{"compound": "CuTaO3", "space_group": "C2/m", "method": "r2SCAN", "bulk modulus B_0 [GPa]": 62}
{"compound": "BaMg2S3", "space_group": "Immm", "method": "r2SCAN", "bulk modulus B_0 [GPa]": 58}
{"compound": "Hf3Fe2Si3", "space_group": "Cmcm", "method": "PBEsol", "bulk modulus B_0 [GPa]": 185}
{"compound": "Rh3Sn", "space_group": "P63/mmc", "method": "r2SCAN", "bulk modulus B_0 [GPa]": 223}
{"compound": "Ti3C2S", "space_group": "P63/mmc", "method": "r2SCAN", "bulk modulus B_0 [GPa]": 208}
{"compound": "Ta8CN7", "space_group": "Fm-3m", "method": "r2SCAN", "bulk modulus B_0 [GPa]": 344}
{"compound": "CaBe2As2", "space_group": "P-3m1", "method": "r2SCAN", "bulk modulus B_0 [GPa]": 75}
{"compound": "CuAlSeS", "space_group": "I212121", "method": "r2SCAN", "bulk modulus B_0 [GPa]": 80}
{"compound": "farringtonite Mg3(PO4)2", "space_group": "P21/c", "experiment": "bulk modulus = 81.6 GPa (chopinite (Mg-sarcopside), Mg3(PO4)2-II, powder, 300 K, synchrotron energy-dispersive XRD)", "method": "r2SCAN", "bulk modulus B_0 [GPa]": 82}
{"compound": "CrVO3", "space_group": "R-3", "method": "r2SCAN+U", "bulk modulus B_0 [GPa]": 229}
{"compound": "NbNi", "space_group": "R-3m", "method": "r2SCAN", "bulk modulus B_0 [GPa]": 209}
{"compound": "LiCuTe", "space_group": "F-43m", "method": "r2SCAN", "bulk modulus B_0 [GPa]": 49}
{"compound": "Li2In(HPO4)(PO4)", "space_group": "P21", "method": "r2SCAN", "bulk modulus B_0 [GPa]": 93}
{"compound": "LiFe3Ni12", "space_group": "P4/mmm", "method": "r2SCAN", "bulk modulus B_0 [GPa]": 189}
{"compound": "NdNiC2", "space_group": "Amm2", "method": "r2SCAN", "bulk modulus B_0 [GPa]": 154}
{"compound": "Rb2NaAu7", "space_group": "Cmmm", "method": "r2SCAN", "bulk modulus B_0 [GPa]": 58}
{"compound": "AgCuGa2Te2Se2", "space_group": "C2", "method": "r2SCAN+rVV10", "bulk modulus B_0 [GPa]": 59}
{"compound": "Mn3WO6", "space_group": "R-3", "method": "r2SCAN+U+rVV10", "bulk modulus B_0 [GPa]": 140}
{"compound": "LiCu2PS4", "space_group": "I-42m", "method": "r2SCAN", "bulk modulus B_0 [GPa]": 67}
{"compound": "SrInAl", "space_group": "C2/m", "method": "r2SCAN", "bulk modulus B_0 [GPa]": 44}
{"compound": "α-ZrSi", "space_group": "Pnma", "method": "r2SCAN", "bulk modulus B_0 [GPa]": 149}
{"compound": "MnO", "space_group": "I-4m2", "experiment": "MnO (Fm-3m): bulk modulus = 144 GPa (298 K, isothermal)", "method": "r2SCAN+rVV10", "bulk modulus B_0 [GPa]": 123}
{"compound": "GeAs2S6", "space_group": "R3", "method": "r2SCAN+rVV10", "bulk modulus B_0 [GPa]": 25}
{"compound": "TaNbC2", "space_group": "R-3m", "method": "r2SCAN", "bulk modulus B_0 [GPa]": 325}